* Cs<sub>4</sub>RhO<sub>4</sub> (100) surface (#87), 8.6 Å film: WC (remark: not the ground state) VBM depth below vacuum 1.2 eV
* La<sub>5</sub>YIn<sub>6</sub> (010) surface (#71), 7.7 Å film: r2SCAN meta-GGA average nearest-neighbor distance ⟨d<sub>NN</sub>⟩ 3.230 Å, extent of the slab's atomic coordinates along the surface normal 7.391 Å, shortest interatomic distance 3.064 Å
* Mn<sub>3</sub>FeNi<sub>12</sub> (#65), H<sub>i</sub><sup>×</sup>, 32-atom cell, from the pure elements: DFT-LDA (remark: doubtful: it includes the strain energy of another functional's geometry) defect formation energy -0.5 eV
* K<sub>2</sub>RuBr<sub>6</sub> (#12), V<sub>Br</sub><sup>×</sup> (2-fold site), 36-atom cell: DFT (PBEsol) D(E) averaged from about 0.4 eV below to about 0.4 eV above E<sub>F</sub> 0.494 states/eV per atom, degree of spin polarisation around E<sub>F</sub> -67.58 %, net μ<sub>spin</sub> per cell 7 μB, highest spin magnetic moment among all atomic sites 1.195 μB
* SrAgCu2 (R3m), (11-20) surface, 8.6 Å film: MS0 workfunction 3.4 eV
* SrMg2ScAu4 (R-3m), neutral Sr vacancy, 32-atom cell: DFT (PBEsol) D(E) averaged from about 0.4 eV below to about 0.4 eV above E<sub>F</sub> 0.555 states/eV per atom
* KVCl<sub>6</sub> (110) surface (#216), 13.6 Å film: HSE06 hybrid DFT electron affinity 6.1 eV
* Ba<sub>4</sub>SbSe<sub>2</sub>Br (#139), V<sub>Ba</sub><sup>×</sup> (next to 2 Br, 2 Sb and 2 Se), 32-atom cell: r2SCAN meta-GGA (remark: doubtful: the moment doesn't fit the electron count, so bands are partly filled on this k-mesh) net μ<sub>spin</sub> per cell 1.005 μB, highest spin magnetic moment among all atomic sites 0.205 μB
* ZrAu<sub>2</sub>Ga, (110) film, about 9 Å thick, with Ag for the outermost Au: MS-PBEl workfunction 4.2 eV
* Ca<sub>2</sub>LaSe<sub>3</sub> (#164), B<sub>i</sub><sup>×</sup>, 24-atom cell, from the pure elements: PET-OMat-S (machine-learned potential) defect formation energy 2.9 eV
* Ta<sub>2</sub>PTe<sub>7</sub>I<sub>2</sub> (#1), close pair: HSE06+D3(BJ) calculated max. energy gap near E<sub>F</sub> 0.619 eV, calculated occupied-unoccupied gap 0.619 eV
* arsenic selenide (#12), Rh<sub>As</sub> (6-fold site), 1 in 12: DFT-LDA (remark: doubtful: it includes the strain energy of another functional's geometry) ΔE<sub>sub</sub> -0.9 eV
* monoclinic Y4GaAsS2 (P2/m), Cl-on-S substitution (site 2 of 2), 1 out of 8: r2SCAN+D3(BJ)-ATM D(E) averaged from about 0.4 eV below to about 0.4 eV above E<sub>F</sub> 0.276 states/eV per atom
* Bi<sub>2</sub>S<sub>2</sub>Se (010) surface (#71), 8.3 Å film: N12-SX VBM depth below vacuum 5.6 eV
* TlCuZrSe<sub>3</sub> (110) surface (#63), 11.0 Å film: r2SCAN+rVV10+SOC (remark: doubtful: it includes the strain energy of another functional's geometry) surface energy γ 0.6 J m-2
* HfCrAl6 (P4/mmm), neutral Cr vacancy, 32-atom cell: HSE06 hybrid DFT D(E) averaged from about 0.4 eV below to about 0.4 eV above E<sub>F</sub> 0.255 states/eV per atom, degree of spin polarisation around E<sub>F</sub> -21.60 %, net μ<sub>spin</sub> per cell 6.264 μB, highest spin magnetic moment among all atomic sites 3.234 μB
* Mn<sub>3</sub>Zn<sub>2</sub>Ga<sub>2</sub> (#12): DFT (PBEsol) lowest optical phonon frequency at Γ (imaginary shown as negative) 113.3 cm^-1
* Ga<sub>6</sub>S<sub>6</sub>Te<sub>2</sub>Se (#12): rMS-RPBEl (remark: doubtful: it includes the strain energy of another functional's geometry) energy relative to the composition-weighted average of Ga<sub>2</sub>S<sub>2</sub>Te and Ga<sub>2</sub>S<sub>2</sub>Se in their R-3m forms 9.104 meV per atom
* TiMoSiC<sub>3</sub> (#156), Mo<sub>Ti</sub><sup>×</sup> (site 1 of 2), 48-atom cell, from the pure elements: PET-OMat-S (machine-learned potential) defect formation energy 1.4 eV
* VMo<sub>2</sub> (010) surface (#63), 13.0 Å film: GAM (remark: doubtful: it includes the strain energy of another functional's geometry) surface energy γ 3.4 J m-2
* Ba<sub>2</sub>AuSb (110) surface (#225), 5.7 Å film: HISS VBM depth below vacuum 3.1 eV
* TaNb<sub>2</sub>MoC<sub>2</sub> (#156), N<sub>C</sub> (next to 6 Nb), 1 in 8: r2SCAN+SOC (remark: doubtful: it includes the strain energy of another functional's geometry) ΔE<sub>sub</sub> -1.0 eV
* Cd4Hg4S5Te3 (Pm), As substituting for Te (site 1 of 3), 1 in 6: HSE06 hybrid DFT calculated occupied-unoccupied gap 0.000 eV
* α-germanium selenide (#62), S<sub>Se</sub>, 1 in 16: rMS-RPBEl calculated max. energy gap near E<sub>F</sub> 0.934 eV, calculated occupied-unoccupied gap 0.934 eV [experiment: undoped GeSe (Pnma): band gap 1.2 eV (optical)]
* Al<sub>5</sub>N<sub>3</sub>O<sub>3</sub> (#25): DFT-LDA calculated max. energy gap near E<sub>F</sub> 3.352 eV, calculated occupied-unoccupied gap 3.352 eV
* Ti<sub>5</sub>Sn<sub>4</sub> (#193), V<sub>Sn</sub><sup>×</sup> (9-fold site), 36-atom cell: r2SCAN meta-GGA avg. 1NN radial relaxation around the defect (+ outward, − inward) -0.058 Å, max. displacement of host atoms 0.335 Å
* AgSb<sub>3</sub>Te<sub>4</sub> (#139): MACE-MPA-0 (machine-learned potential) stiffness matrix element C44 9.44 GPa, Poisson's ratio ν<sub>H</sub> in the Hill approximation 0.318, isotropic aggregate V<sub>P</sub> 3.135 km/s, transverse acoustic velocity v<sub>T</sub> in polycrystalline form 1.619 km/s, elastic Debye temperature θ<sub>D</sub> 172.8 K
* ZrNb<sub>2</sub>Mo<sub>2</sub>, (001) film, about 9 Å thick (on the ordered crystal's own axes), with Ta for the outermost Mo: DFT (PBEsol) workfunction 4.7 eV
* ZrPtSe4 (C2/m), P substituting for Se (next to 3 Pt), 1 in 24: HSE06+D3(BJ) calculated max. energy gap near E<sub>F</sub> 0.918 eV, calculated occupied-unoccupied gap 0.000 eV
* Sr<sub>2</sub>MgSn (110) surface (#225), 11.3 Å film: r2SCAN meta-GGA surface energy γ 0.5 J m-2
* Sr<sub>2</sub>PtSn<sub>6</sub> (0001) surface (#164), 12.0 Å film: HSE06 hybrid DFT (remark: doubtful: the cells may differ in a second way, such as a distortion that only some of them made, so their differences needn't come from the stated change) workfunction 4.3 eV
* Ge3As2P (C2/m), neutral O interstitial, 36-atom cell, from the pure elements: MACE-MPA-0 (machine-learned potential) (remark: doubtful: it includes the strain energy of another functional's geometry) defect formation energy -1.4 eV